Simulation summary

## brezinaite (Cr3S4) (C2/m)
r2SCAN results
calculated smallest direct band-gap energy E_g,dir: 0.35 eV

## Ga2PdZnTe5 (Pnc2)
r2SCAN+rVV10 results
calculated smallest direct band-gap energy E_g,dir: 0.81 eV

## CrSe (I4/mmm)
HSE06 results
calculated smallest direct band-gap energy E_g,dir: 2.28 eV
calculated E_g (with SOC): 0.93 eV

## ZnPrBaSbO6 (Pc)
HSE06 results
remark: 4f levels left out
calculated smallest direct band-gap energy E_g,dir: 4.01 eV
calculated E_g (with SOC): 4.00 eV

## PbSr2TeSe2 (I4/mmm)
HSE06 results
calculated smallest direct band-gap energy E_g,dir: 1.66 eV

## VMnMgO4 (Imma)
r2SCAN+U results
calculated smallest direct band-gap energy E_g,dir: 1.56 eV

## K3Mg3Co5Ir4O24 (P312)
HSE06 results
calculated smallest direct band-gap energy E_g,dir: 1.25 eV

## ReK2Cl2F4 (R-3)
r2SCAN results
calculated smallest direct band-gap energy E_g,dir: 1.21 eV

## Lu2CaSrO5 (P21/m)
r2SCAN results
calculated smallest direct band-gap energy E_g,dir: 3.82 eV

## Nb2RuO6 (Pbcn)
r2SCAN results
calculated smallest direct band-gap energy E_g,dir: 0.25 eV

## Be7Zn3Cu20O40 (P3m1)
HSE06 results
calculated smallest direct band-gap energy E_g,dir: 0.86 eV

## ordered LiIn0.5Al0.5Te2 (I-4)
HSE06 results
calculated smallest direct band-gap energy E_g,dir: 2.73 eV

## BaLiAs (P-6m2)
HSEsol results
calculated smallest direct band-gap energy E_g,dir: 1.13 eV
calculated E_g (with SOC): 1.11 eV
calculated density: 4.62 g cm⁻³
ΔE vs. competing phases: 44 meV per atom

## TaMnBaO5 (P-1)
r2SCAN+U results
calculated smallest direct band-gap energy E_g,dir: 1.78 eV

## BiAlSe2F4 (P1)
r2SCAN+rVV10 results
calculated smallest direct band-gap energy E_g,dir: 1.35 eV

## Be3MgO4 (Cmc21)
HSE06 results
calculated smallest direct band-gap energy E_g,dir: 6.40 eV
calculated density: 3.15 g cm⁻³
ΔE vs. competing phases: 67 meV per atom

## La3SrSbSe4 (R3)
r2SCAN results
calculated smallest direct band-gap energy E_g,dir: 1.51 eV

## LaBiZnO4 (Pca21)
r2SCAN+rVV10 results
calculated smallest direct band-gap energy E_g,dir: 0.95 eV

## MnCuLa2PO2Te (P4/nmm)
HSE06 results
calculated smallest direct band-gap energy E_g,dir: 1.38 eV

## TaSnGaO6 (Pnc2)
r2SCAN+rVV10 results
calculated smallest direct band-gap energy E_g,dir: 3.87 eV

## lanthanum nickel manganite (La2NiMnO6) (C2)
r2SCAN+U results
calculated smallest direct band-gap energy E_g,dir: 1.18 eV

## K3DyF6 (P-62m)
HSE06 results
remark: 4f levels left out
calculated smallest direct band-gap energy E_g,dir: 7.94 eV
calculated E_g (with SOC): 7.90 eV

## VHfO3 (Pnma)
r2SCAN+U results
calculated smallest direct band-gap energy E_g,dir: 1.69 eV

## Zr3InN5 (Cm)
r2SCAN results
calculated smallest direct band-gap energy E_g,dir: 1.61 eV

## InCu2LaO5 (Pna21)
r2SCAN results
calculated smallest direct band-gap energy E_g,dir: 1.34 eV

## wurtzite manganese selenide
HSE06 results
calculated smallest direct band-gap energy E_g,dir: 3.33 eV
measured: MnSe (P63mc): band gap 3.5 eV (nanostructure, optical gap)

## GdBrCl (P63mc)
HSE06 results
calculated smallest direct band-gap energy E_g,dir: 1.93 eV

## Sc2CrMoN4 (P1)
HSE06 results
calculated smallest direct band-gap energy E_g,dir: 1.66 eV

## zirconia (ZrO2) (P42/nmc), treated as non-magnetic
r2SCAN results
calculated smallest direct band-gap energy E_g,dir: 4.71 eV
measured: ZrO2 (tetragonal, P42/nmc): smallest direct gap 5.87 eV (film, nanostructure, 5 nm layers in Al2O3 nanolaminate, Al2O3 absorption subtracted, optical transmission and reflection)

## ReCrF7 (C2221)
r2SCAN+U+rVV10 results
calculated smallest direct band-gap energy E_g,dir: 1.15 eV

## RuInO3 (Cmcm)
r2SCAN results
calculated smallest direct band-gap energy E_g,dir: 0.48 eV

## γ-manganese oxyhydroxide (P21/c)
r2SCAN+U results
calculated smallest direct band-gap energy E_g,dir: 1.77 eV